Simulation summary

zincblende Si0.5Ge0.5 [No. 216], (110) surface plane, 3.9 Å film, hydrogen-capped
functional: PBE
ionization energy: 5.07 eV

BeSiP2 [No. 160], (11-20) surface plane, 9.0 Å film
functional: PBE+D3
ionization energy: 5.17 eV

KSbSe2 [No. 13], (001) surface plane, 18.8 Å film
functional: PBE
ionization energy: 4.90 eV

SnGeSe2 [Pmc21], sheet, 3 layers
functional: MS2
remark: doubtful
ionization energy: 3.91 eV

B4 zinc oxide, (10-10) surface plane, 5.7 Å film
functional: PBE
ionization energy: 5.84 eV
experiment: ionisation energy = 7.82 eV ((10-10) face)

MgSnO2 [P21/m], (010) surface, 3.5 Å film
functional: HSE06+D3(BJ)
ionization energy: 5.35 eV

HfSn2S4Se2 [No. 8], free-standing 2D crystal, 2 layers
functional: PBE+D3(BJ)
remark: doubtful
ionization energy: 6.35 eV

LiAgF2 [No. 166], (10-10) surface plane, 5.1 Å film
functional: PBEsol
ionization energy: 5.74 eV

ordered Si0.5Ge0.25Sn0.25 [No. 156], (11-20) surface plane, 6.1 Å film, hydrogen-capped
functional: PBEsol
ionization energy: 5.06 eV

Zn2SSe [P3m1], (11-20) surface, 7.8 Å film
functional: HSE06@PBE
ionization energy: 6.71 eV

zincblende zinc selenide, (110) surface plane, 12.2 Å film
functional: r²SCAN
ionization energy: 6.01 eV
experiment: ionisation energy = 6.82 eV ((110) face, photothreshold)

β-gallium oxide [No. 12], (100) surface plane, 6.0 Å film
functional: r²SCAN
ionization energy: 7.36 eV

In2GaAlSb4 [No. 8], (010) surface plane, 4.5 Å film
functional: r2SCAN+D3(BJ)
ionization energy: 5.10 eV

hexagonal zinc telluride [No. 186], (10-10) surface plane, 11.1 Å film
functional: PBEsol
ionization energy: 5.16 eV
experiment: ZnTe (phase not stated): ionisation energy = 5.76 eV (photothreshold)

low quartz (silica), (0001) surface plane, 5.5 Å film
functional: PBE
ionization energy: 8.23 eV
experiment: SiO2 (amorphous): ionisation energy = 9.4 eV

ordered Ge0.875Si0.125 [No. 12], (110) surface plane, 13.0 Å film, hydrogen-capped
functional: HSE06@PBE
ionization energy: 4.73 eV